Simulation summary

Ni3Zn3Ga (#166) | HSE06 hybrid DFT (remark: without LO-TO splitting) | highest phonon wavenumber at q = 0 (without LO–TO splitting) 277 cm⁻¹
CaLiP (#194) | DFT (PBEsol) (remark: without LO-TO splitting) | highest phonon wavenumber at q = 0 (without LO–TO splitting) 469 cm⁻¹
LuCoH6 (R-3m), +2.25% biaxial strain in the (0001) plane | DFT (PBEsol) (remark: without LO-TO splitting) | highest phonon wavenumber at q = 0 (without LO–TO splitting) 1994 cm⁻¹
ordered Mg0.5Cd0.5HOF (#6) | r2SCAN meta-GGA (remark: without LO-TO splitting) | highest phonon wavenumber at q = 0 (without LO–TO splitting) 3632 cm⁻¹
Hf2GaSb3 (#115), external pressure of 6 GPa | r2SCAN meta-GGA (remark: without LO-TO splitting) | highest phonon wavenumber at q = 0 (without LO–TO splitting) 215 cm⁻¹
W2MoC3 (Cm) | DFT (PBEsol) (remark: without LO-TO splitting) | highest phonon wavenumber at q = 0 (without LO–TO splitting) 703 cm⁻¹
ordered LiNbSe1.5S0.5 (#156) | r2SCAN meta-GGA (remark: without LO-TO splitting) | highest phonon wavenumber at q = 0 (without LO–TO splitting) 416 cm⁻¹
iron palladium (#141), (001)-plane biaxial strain: -0.5% | HSE06 hybrid DFT (remark: without LO-TO splitting) | highest phonon wavenumber at q = 0 (without LO–TO splitting) 254 cm⁻¹
YTiNbIr2 (#119) | DFT (PBEsol) (remark: without LO-TO splitting) | highest phonon wavenumber at q = 0 (without LO–TO splitting) 287 cm⁻¹
MnCo4Tl2In (#47) | HSE06 hybrid DFT (remark: doubtful: the cell isn't fully relaxed; without LO-TO splitting) | highest phonon wavenumber at q = 0 (without LO–TO splitting) 229 cm⁻¹
gray antimony (Sb), (10-10)-plane biaxial strain: -1.5% | PET-OMAD-S (machine-learned potential) (remark: without LO-TO splitting) | highest phonon wavenumber at q = 0 (without LO–TO splitting) 130 cm⁻¹ [experiment: unstrained Sb (A7 (Sb-I), R-3m): highest zone-centre phonon 149.8 cm⁻¹ (300 K, Raman spectroscopy)]
CaTi2Pt2 (I4/mmm), on the lattice of CaZr2Pt2 | HSE06 hybrid DFT (remark: without LO-TO splitting) | highest phonon wavenumber at q = 0 (without LO–TO splitting) 233 cm⁻¹
HfAu3 (I4/mmm) | DFT (PBEsol) (remark: without LO-TO splitting) | highest phonon wavenumber at q = 0 (without LO–TO splitting) 146 cm⁻¹
ordered Mg0.5Hg0.5Te (#31), external pressure of 2 GPa | PET-MAD-S 1.6 (machine-learned potential) (remark: without LO-TO splitting) | highest phonon wavenumber at q = 0 (without LO–TO splitting) 283 cm⁻¹
NaInTe2 (#122) | r2SCAN meta-GGA (remark: without LO-TO splitting) | highest phonon wavenumber at q = 0 (without LO–TO splitting) 171 cm⁻¹
Ba2ZrTaO6 (#225) | DFT (PBEsol) (remark: without LO-TO splitting) | highest phonon wavenumber at q = 0 (without LO–TO splitting) 765 cm⁻¹
Nb2Ti2GeSi (P4mm) | HSE06 hybrid DFT (remark: without LO-TO splitting) | highest phonon wavenumber at q = 0 (without LO–TO splitting) 411 cm⁻¹
ScGa2N3 (#44), with the lattice vectors of ScIn2N3 | r2SCAN meta-GGA (remark: without LO-TO splitting) | highest phonon wavenumber at q = 0 (without LO–TO splitting) 495 cm⁻¹
Y2IrCuC (#123) | DFT (PBEsol) (remark: without LO-TO splitting) | highest phonon wavenumber at q = 0 (without LO–TO splitting) 881 cm⁻¹
NiCu2Sn2 (#187), sheared by +1.2% between the [1-100] and [0001] axes | MACE-MPA-0 (machine-learned potential) (remark: without LO-TO splitting) | highest phonon wavenumber at q = 0 (without LO–TO splitting) 221 cm⁻¹
PbSnSeS (Pmm2) | r2SCAN meta-GGA (remark: without LO-TO splitting) | highest phonon wavenumber at q = 0 (without LO–TO splitting) 203 cm⁻¹
MnFeIrSn (#47) | r2SCAN meta-GGA (remark: without LO-TO splitting) | highest phonon wavenumber at q = 0 (without LO–TO splitting) 250 cm⁻¹
CsSbBr6 (#148) | PET-OMat-S (machine-learned potential) (remark: without LO-TO splitting) | highest phonon wavenumber at q = 0 (without LO–TO splitting) 209 cm⁻¹
LaScZn2 (#123) | PET-OMat-S (machine-learned potential) (remark: without LO-TO splitting) | highest phonon wavenumber at q = 0 (without LO–TO splitting) 180 cm⁻¹
Cs2TaBiO6 (#225) | MACE-MPA-0 (machine-learned potential) (remark: without LO-TO splitting) | highest phonon wavenumber at q = 0 (without LO–TO splitting) 587 cm⁻¹
ordered Sn0.125Ge0.25Si0.625 (#25), (100)-plane biaxial strain: -3.6% | GFN1-xTB (tight binding) (remark: without LO-TO splitting) | highest phonon wavenumber at q = 0 (without LO–TO splitting) 506 cm⁻¹
RhGeO4 (#65) | DFT-LDA (remark: without LO-TO splitting) | highest phonon wavenumber at q = 0 (without LO–TO splitting) 819 cm⁻¹
CdP2 (Pna21), +2.4% biaxial strain in the (001) plane, other dimensions held | r2SCAN meta-GGA (remark: without LO-TO splitting) | highest phonon wavenumber at q = 0 (without LO–TO splitting) 446 cm⁻¹ [experiment: unstrained CdP2 (P43212): highest zone-centre phonon 465.7 cm⁻¹ (single crystal, infrared reflectance)]
ordered MgS0.8Te0.2 (#160) | r2SCAN meta-GGA (remark: without LO-TO splitting) | highest phonon wavenumber at q = 0 (without LO–TO splitting) 404 cm⁻¹
ordered OsSi0.75Ge0.25 (#146), with the lattice vectors of V4Si3Ge | DFT (PBEsol) (remark: without LO-TO splitting) | highest phonon wavenumber at q = 0 (without LO–TO splitting) 479 cm⁻¹
Ni2CuAl (#123) | HSE06 hybrid DFT (remark: without LO-TO splitting) | highest phonon wavenumber at q = 0 (without LO–TO splitting) 311 cm⁻¹
chalcopyrite zinc germanium arsenide | PET-OMat-S (machine-learned potential) (remark: without LO-TO splitting) | highest phonon wavenumber at q = 0 (without LO–TO splitting) 258 cm⁻¹ [experiment: highest zone-centre phonon 276 cm⁻¹ (room-temperature micro-Raman)]